[WC] Mn2Ir3Zn (P4/mmm) (remark: not the ground state): total magnetic moment per atom = 0.2 μB per atom
[GGA-PBEsol] Fe2Ni9Sn (P4/mmm, #123): total magnetic moment per atom = 0.8 μB per atom
[GGA-PBEsol] CuCo4Ni3 (C2/m): total magnetic moment per atom = 1.0 μB per atom
[PBEsol+SOC] HfVSe2Te2 (P-3m1, #164): total magnetic moment per atom = 0.2 μB per atom
[HLE17] NbTaCr2C4 (R-3m, #166): total magnetic moment per atom = 0.6 μB per atom
[r²SCAN] PbCoS2 (P4/nmm, #129), ferromagnetic (100) sheets with alternating magnetization (remark: doubtful): total magnetic moment per atom = 0.0 μB per atom
[LDA] Mg2MnCdSeTe3 (Pm, #6), at the lattice parameters of Mg2CdHgSeTe3: total magnetic moment per atom = 0.6 μB per atom
[SOGGA] Ce2Li2O2TeS (Imma, #74): total magnetic moment per atom = 0.2 μB per atom
[PBEsol+U] PbNiC2O6 (R-3m, #166), 5 GPa: total magnetic moment per atom = 0.2 μB per atom
[r²SCAN] CsMnCl3 (Pm-3m, #221), -3% (001) biaxial strain: total magnetic moment per atom = 0.0 μB per atom
[r²SCAN+SOC] MnPt7 (Cmmm), +1.5% biaxial strain in the (001) plane: total magnetic moment per atom = 0.6 μB per atom
[SCAN+rVV10] WFeNi6 (P4/mmm, #123): total magnetic moment per atom = 0.7 μB per atom
[r²SCAN] Cs2MnI6 (Fm-3m): total magnetic moment per atom = 0.3 μB per atom
[r²SCAN] CrAu3 (Pm-3m, #221), moments aligned ↑↑↓: total magnetic moment per atom = 0.4 μB per atom
[r²SCAN-L] SrCoInO6 (P-31c, #163): total magnetic moment per atom = 0.4 μB per atom
[GGA-PBEsol] CoNi3Se2S2 (Cmm2, #35): total magnetic moment per atom = 0.2 μB per atom
[vdW-DF-cx] Na4IrS4 (C2/m, #12) (remark: not the ground state): total magnetic moment per atom = 0.0 μB per atom
[PBEsol+SOC] GdLa2O4Cl (P4/mmm, #123): total magnetic moment per atom = 0.9 μB per atom
[r²SCAN+rVV10] Ti3Pd2PtIn3 (P-62m, #189): total magnetic moment per atom = 0.2 μB per atom
[r²SCAN] CrPt12 (Im-3, #204) (remark: not the ground state): total magnetic moment per atom = 0.2 μB per atom
[HSEsol] CrMnAs2 (Pmn21, #31), +0.5% (100) biaxial strain (remark: doubtful: it relaxed to a cell whose proportions differ from the given one's by over 8%): total magnetic moment per atom = 1.7 μB per atom
[GGA-PBEsol] Mn2SiGe (P21, #4): total magnetic moment per atom = 0.5 μB per atom [experiment: MnSi0.5Ge0.5 (alloy, B20 cubic chiral, P213): saturation moment per atom 0.5 μB (high-field magnetization)]
[HSE12] MnN (I4/mmm, #139), -1% (001) biaxial strain: total magnetic moment per atom = 0.0 μB per atom
[MN15] Sr2NiF6 (P-3m1, #164): total magnetic moment per atom = 0.2 μB per atom
[GGA-PBEsol] Hf4WMn5 (P4/mmm, #123) (remark: doubtful): total magnetic moment per atom = 0.2 μB per atom
[HSE] TiFe2CoNi (P4mm, #99), at the lattice parameters of MnFe2CoNi: total magnetic moment per atom = 1.8 μB per atom
[GGA-PBEsol] K2MnGeF6 (R-3, #148), moments aligned ↑↑↓: total magnetic moment per atom = 0.2 μB per atom
[GGA-PBEsol] CoNiPt6 (I4/mmm, #139): total magnetic moment per atom = 0.6 μB per atom
[r²SCAN] HfFe4Zn2Ge (P4/mmm): total magnetic moment per atom = 1.0 μB per atom
[r²SCAN+rVV10] LiLa2RuO6 (P21/c): total magnetic moment per atom = 0.3 μB per atom
[r²SCAN] Ce3GeN (Pm-3m, #221): total magnetic moment per atom = 0.6 μB per atom
[v2-sregTM] CrMoF6 (R-3, #148): total magnetic moment per atom = 0.8 μB per atom